Relaxed structures from a DFT study of SiGe (F-43m) with O on 1.56% of the Si sites (3.7×10²⁰ cm⁻³); ordered alloy, periodic array of neutral dopants, at the undoped r2SCAN lattice

They can include metastable forms, forms that only their symmetry keeps from distorting, and reference structures, such as a clean host or a free molecule. Many lattices were held, and may come from another functional.

A doped cell (64 Ge, 1 O and 63 Si atoms), relaxed in r2SCAN on the undoped crystal's lattice:
128
Lattice="0 11.0936 11.0936 11.0936 0 11.0936 11.0936 11.0936 0" pbc="T T T"
Ge 2.762 2.772 0.009
Ge 5.544 5.544 0.002
Ge 8.317 8.319 0.001
Ge 11.089 11.093 0.004
Si 1.373 1.388 1.397
Si 4.155 4.159 1.389
Si 6.931 6.932 1.389
Si 9.706 9.703 1.388
Ge 2.773 -0.001 2.772
Ge 5.546 2.772 2.773
Ge 8.318 5.545 2.775
Ge 5.544 8.319 2.776
Ge 11.092 8.319 2.777
Ge 8.318 11.085 2.775
Si 9.633 12.55 4.137
Si 4.159 1.386 4.16
Si 1.375 4.163 4.158
Si 6.932 4.158 4.162
Si 4.155 6.931 4.162
Si 9.705 6.932 4.163
Si 6.927 9.704 4.167
Si 12.481 9.708 4.16
Ge 2.771 2.779 5.541
Ge 8.32 2.772 5.548
Ge 5.546 5.547 5.548
Ge 11.092 5.544 5.55
Ge 2.762 8.311 5.548
Ge 8.317 8.319 5.55
Ge 11.061 11.134 5.537
Ge 5.526 11.064 5.568
Si 6.933 1.386 6.935
Si 4.159 4.16 6.935
Si 9.704 4.159 6.938
Si 1.373 6.923 6.932
Si 6.932 6.931 6.938
Si 12.492 6.932 6.922
Si 9.705 9.718 6.922
Si 15.261 9.702 6.926
Si 6.889 12.476 6.938
Si 12.476 12.488 6.926
Si 9.633 15.276 6.864
Si 4.142 9.682 6.952
Ge 8.321 -0.001 8.321
Ge 5.553 2.779 8.322
Ge 11.085 2.772 8.332
Ge 2.773 5.548 8.321
Ge 8.322 5.549 8.325
Ge 5.546 8.311 8.332
Ge 11.105 8.332 8.302
Ge 2.763 11.083 8.331
Ge 8.322 11.107 8.307
Ge 13.871 11.098 8.316
Ge 5.526 13.846 8.35
Ge 11.061 13.877 8.28
Ge 8.318 16.639 8.328
Ge 11.089 19.409 8.321
Si 9.696 1.388 9.721
Si 6.936 4.163 9.718
Si 12.488 4.161 9.699
Si 4.162 6.923 9.721
Si 9.719 6.946 9.693
Si 15.265 6.932 9.695
Si 1.378 9.698 9.716
Si 6.934 9.714 9.699
Si 12.486 9.713 9.701
Si 18.028 9.708 9.706
Si 4.142 12.462 9.732
Si 9.705 12.491 9.695
Si 15.261 12.488 9.711
Si 6.927 15.247 9.709
Si 12.481 15.254 9.706
Si 9.706 18.026 9.71
Ge 8.337 2.798 11.114
Ge 5.571 5.563 11.114
Ge 11.107 5.564 11.08
Ge 8.337 8.334 11.08
Ge 13.885 8.332 11.082
Ge 5.546 11.082 11.102
Ge 11.105 11.112 11.082
Ge 16.651 11.134 11.126
Ge 8.317 13.864 11.095
Ge 13.908 13.877 11.126
Ge 11.092 16.637 11.095
Ge 13.867 19.409 11.098
Si 9.697 4.219 12.49
Si 6.993 6.924 12.49
Si 12.494 6.946 12.468
Si 4.162 9.693 12.491
Si 9.719 9.72 12.468
Si 15.265 9.718 12.482
Si 6.932 12.476 12.483
Si 12.492 12.491 12.482
Si 9.705 15.251 12.482
Si 12.477 18.026 12.482
Si 18.05 12.55 12.554
Si 15.323 15.276 12.554
Ge 11.073 2.798 13.851
Ge 13.862 5.549 13.865
Ge 5.571 8.3 13.851
Ge 11.107 8.334 13.85
Ge 8.322 11.089 13.865
Ge 13.88 11.107 13.865
Ge 11.092 13.864 13.87
Ge 13.859 16.639 13.869
Ge 19.36 16.586 13.921
Ge 16.709 13.935 14.071
Si 9.697 6.924 15.195
Si 15.323 17.953 15.231
Si 6.936 9.696 15.251
Si 12.488 9.714 15.253
Si 9.704 12.476 15.255
Si 15.249 12.476 15.298
Si 12.478 15.247 15.26
O 17.624 14.851 15.657
Ge 11.073 5.563 16.616
Ge 8.337 8.3 16.616
Ge 5.553 11.092 16.634
Ge 11.085 11.082 16.641
Ge 19.21 13.935 16.572
Ge 16.709 16.436 16.572
Ge 13.908 19.381 16.63
Ge 13.837 13.846 16.662
Si 9.696 9.693 18.026
Si 12.455 12.462 18.045
Si 15.249 15.21 18.031
Si 18.05 17.953 17.958
Ge 13.88 16.642 19.401
Ge 16.651 19.381 19.373

A doped cell (64 Ge, 1 O and 63 Si atoms), relaxed in r2SCAN on the undoped crystal's lattice:
128
Lattice="0 11.0936 11.0936 11.0936 0 11.0936 11.0936 11.0936 0" pbc="T T T"
Ge 0.003 0.003 0.003
Si 1.414 1.377 1.377
Si 4.17 4.159 1.381
Si 6.932 6.939 1.381
Si 9.685 9.732 1.384
Ge 0.039 2.762 2.762
Ge 2.789 5.548 2.773
Ge 8.314 5.55 2.77
Ge 5.553 8.329 2.775
Ge 11.067 8.341 2.77
Si 4.17 1.381 4.159
Si 1.405 4.16 4.16
Si 6.933 4.16 4.16
Si 4.17 6.939 4.161
Si 9.696 6.94 4.159
Si 6.934 9.724 4.162
Si 12.484 9.704 4.151
Si 9.731 12.5 4.158
Ge 2.789 2.773 5.548
Ge 8.314 2.77 5.55
Ge 11.078 5.549 5.549
Ge 8.316 8.329 5.549
Ge 0.039 5.558 5.558
Ge 5.552 5.55 5.55
Ge 2.792 8.332 5.551
Ge 11.111 11.098 5.554
Si 6.932 1.381 6.939
Si 4.17 4.161 6.939
Si 9.696 4.159 6.94
Si 1.414 6.943 6.943
Si 6.934 6.94 6.94
Si 12.473 6.931 6.931
Si 4.172 9.722 6.94
Si 9.711 9.715 6.929
Si 15.262 9.691 6.926
Si 12.504 12.475 6.939
Si 6.965 12.555 6.859
Si 9.731 15.256 6.914
Ge 5.553 2.775 8.329
Ge 11.067 2.77 8.341
Ge 8.316 5.549 8.329
Ge 2.792 5.551 8.332
Ge 0.003 8.317 8.317
Ge 5.55 8.327 8.327
Ge 11.093 8.323 8.323
Ge 8.325 11.123 8.291
Ge 13.891 11.084 8.33
Ge 19.409 11.087 8.327
Ge 11.111 13.86 8.316
Si 9.685 1.384 9.732
Si 6.934 4.162 9.724
Si 12.484 4.151 9.704
Si 4.172 6.94 9.722
Si 9.711 6.929 9.715
Si 15.262 6.926 9.691
Si 1.382 9.707 9.707
Si 6.948 9.707 9.707
Si 12.486 9.707 9.707
Si 18.011 9.707 9.707
Si 4.172 12.474 9.692
Si 9.711 12.485 9.699
Si 15.262 12.487 9.723
Si 6.934 15.252 9.69
Si 12.484 15.263 9.709
Si 9.685 18.03 9.682
Ge 11.111 5.554 11.098
Ge 8.325 8.291 11.123
Ge 13.891 8.33 11.084
Ge 19.409 8.327 11.087
Ge 5.55 11.087 11.087
Ge 11.093 11.09 11.09
Ge 2.792 13.863 11.082
Ge 8.316 13.865 11.085
Ge 13.866 13.868 11.103
Ge 19.413 13.882 11.126
Ge 5.553 16.639 11.085
Ge 11.067 16.643 11.073
Ge 16.649 16.646 11.116
Ge 13.859 19.413 11.094
Ge 16.656 11.151 11.151
Si 9.731 4.158 12.5
Si 12.504 6.939 12.475
Si 4.172 9.692 12.474
Si 9.711 9.699 12.485
Si 15.262 9.723 12.487
Si 6.934 12.474 12.474
Si 12.473 12.483 12.483
Si 9.696 15.254 12.474
Si 15.219 15.296 12.49
Si 12.429 18.049 12.458
Si 6.965 6.859 12.555
Si 18.013 12.604 12.604
Ge 13.799 16.665 13.843
Ge 11.111 8.316 13.86
Ge 2.792 11.082 13.863
Ge 8.316 11.085 13.865
Ge 13.866 11.103 13.868
Ge 19.413 11.126 13.882
Ge 5.552 13.864 13.864
Ge 11.078 13.865 13.865
Ge 16.649 19.392 13.861
Ge 16.553 14.031 14.031
Ge 19.448 16.54 13.967
Si 15.219 18.018 15.211
Si 9.731 6.914 15.256
Si 6.934 9.69 15.252
Si 12.484 9.709 15.263
Si 9.696 12.474 15.254
Si 15.219 12.49 15.296
Si 12.457 15.254 15.254
O 17.336 15.254 15.254
Ge 19.448 13.967 16.54
Ge 16.553 16.477 16.477
Ge 5.553 11.085 16.639
Ge 11.067 11.073 16.643
Ge 16.649 11.116 16.646
Ge 13.866 19.405 16.64
Ge 19.413 19.381 16.625
Ge 13.799 13.843 16.665
Si 18.013 17.903 17.903
Si 9.685 9.682 18.03
Si 12.429 12.458 18.049
Si 15.219 15.211 18.018
Ge 13.859 11.094 19.413
Ge 16.649 13.861 19.392
Ge 13.866 16.64 19.405
Ge 19.413 16.625 19.381
Ge 16.656 19.356 19.356

A doped cell (64 Ge, 1 O and 63 Si atoms), relaxed in r2SCAN on the undoped crystal's lattice:
128
Lattice="0 11.0936 11.0936 11.0936 0 11.0936 11.0936 11.0936 0" pbc="T T T"
Ge 0.001 -0.001 -0.001
Ge 2.773 2.774 0
Ge 8.32 8.321 0
Si 1.387 1.386 1.386
Si 4.16 4.16 1.386
Si 6.934 6.934 1.386
Si 9.708 9.707 1.386
Ge 2.773 0 2.774
Ge -0.001 2.771 2.771
Ge 5.547 2.773 2.773
Ge 2.772 5.546 2.774
Ge 8.32 5.547 2.773
Ge 5.547 8.321 2.774
Ge 11.094 8.321 2.774
Ge 8.323 11.094 2.771
Si 4.16 1.386 4.16
Si 1.383 4.16 4.16
Si 6.933 4.16 4.16
Si 4.16 6.934 4.16
Si 9.707 6.934 4.16
Si 6.933 9.71 4.16
Si 12.48 9.707 4.161
Si 9.666 12.521 4.152
Ge 2.772 2.774 5.546
Ge 8.32 2.773 5.547
Ge -0.001 5.549 5.549
Ge 5.547 5.547 5.547
Ge 2.773 8.321 5.547
Ge 8.32 8.321 5.546
Ge 5.544 11.094 5.549
Ge 11.073 11.114 5.545
Si 6.934 1.386 6.934
Si 4.16 4.16 6.934
Si 9.707 4.16 6.934
Si 1.387 6.935 6.935
Si 6.933 6.934 6.934
Si 12.485 6.931 6.931
Si 4.159 9.707 6.935
Si 9.705 9.711 6.931
Si 15.256 9.703 6.931
Si 6.926 12.521 6.892
Si 12.476 12.482 6.931
Si 9.666 15.261 6.892
Ge 8.32 0 8.321
Ge 5.547 2.774 8.321
Ge 11.094 2.774 8.321
Ge 2.773 5.547 8.321
Ge 8.32 5.546 8.321
Ge 0.001 8.321 8.321
Ge 5.547 8.321 8.321
Ge 11.094 8.32 8.32
Ge 2.773 11.093 8.321
Ge 8.318 11.114 8.3
Ge 13.867 11.094 8.32
Ge 5.544 13.865 8.319
Ge 11.073 13.869 8.3
Ge 8.323 16.643 8.319
Si 9.708 1.386 9.707
Si 6.933 4.16 9.71
Si 12.48 4.161 9.707
Si 4.159 6.935 9.707
Si 9.705 6.931 9.711
Si 15.256 6.931 9.703
Si 1.387 9.707 9.707
Si 6.934 9.707 9.707
Si 12.48 9.707 9.707
Si 18.026 9.707 9.707
Si 4.159 12.479 9.707
Si 9.705 12.482 9.703
Si 15.256 12.482 9.711
Si 6.933 15.254 9.704
Si 12.48 15.253 9.707
Si 9.708 18.028 9.707
Ge 8.323 2.771 11.094
Ge 5.544 5.549 11.094
Ge 11.073 5.545 11.114
Ge 2.773 8.321 11.093
Ge 8.318 8.3 11.114
Ge 13.867 8.32 11.094
Ge 5.547 11.093 11.093
Ge 11.094 11.094 11.094
Ge 16.643 11.114 11.114
Ge 8.32 13.868 11.093
Ge 13.887 13.869 11.114
Ge 5.547 16.64 11.093
Ge 11.094 16.64 11.093
Si 9.666 4.152 12.521
Si 6.926 6.892 12.521
Si 12.476 6.931 12.482
Si 4.159 9.707 12.479
Si 9.705 9.703 12.482
Si 15.256 9.711 12.482
Si 6.933 12.48 12.48
Si 12.485 12.482 12.482
Si 18.035 12.521 12.521
Si 9.707 15.254 12.48
Si 15.295 15.261 12.521
Si 12.48 18.028 12.479
Ge 5.544 8.319 13.865
Ge 11.073 8.3 13.869
Ge 8.32 11.093 13.868
Ge 13.887 11.114 13.869
Ge 11.095 13.868 13.868
Ge 13.868 16.643 13.865
Ge 16.744 13.971 13.971
Ge 19.31 16.537 13.971
Si 15.295 17.986 15.246
Si 9.666 6.892 15.261
Si 6.933 9.704 15.254
Si 12.48 9.707 15.253
Si 9.707 12.48 15.254
Si 15.295 12.521 15.261
Si 12.484 15.254 15.254
O 18.027 15.254 15.254
Ge 19.31 13.971 16.537
Ge 16.744 16.537 16.537
Ge 8.323 8.319 16.643
Ge 5.547 11.093 16.64
Ge 11.094 11.093 16.64
Ge 13.868 13.865 16.643
Ge 11.095 16.64 16.64
Ge 13.887 19.393 16.638
Si 9.708 9.707 18.028
Si 12.48 12.479 18.028
Si 15.295 15.246 17.986
Si 18.035 17.986 17.986
Ge 13.887 16.638 19.393
Ge 16.643 19.393 19.393
